Calculated properties

According to MACE-MPA-0 (machine-learned potential), Cd2SeSO8 (space group No. 6) has a volume of 13.6 Å³/atom.

At the PET-OMat-S (machine-learned potential) level, ordered Mg0.5Cd0.5Te0.75Se0.25 (space group No. 5) shows a volume of 33.5 Å³/atom.

At the MACE-MPA-0 (machine-learned potential) level, corundum-type Ti2O3 (space group R-3c) shows a volume of 10.6 Å³/atom. As measured, Ti2O3 (R-3c) has a volume of 10.53 Å³/atom (diffraction).

At the Stillinger-Weber (force field) level, HgZnSe2 (space group P63mc) shows a volume of 25.3 Å³/atom.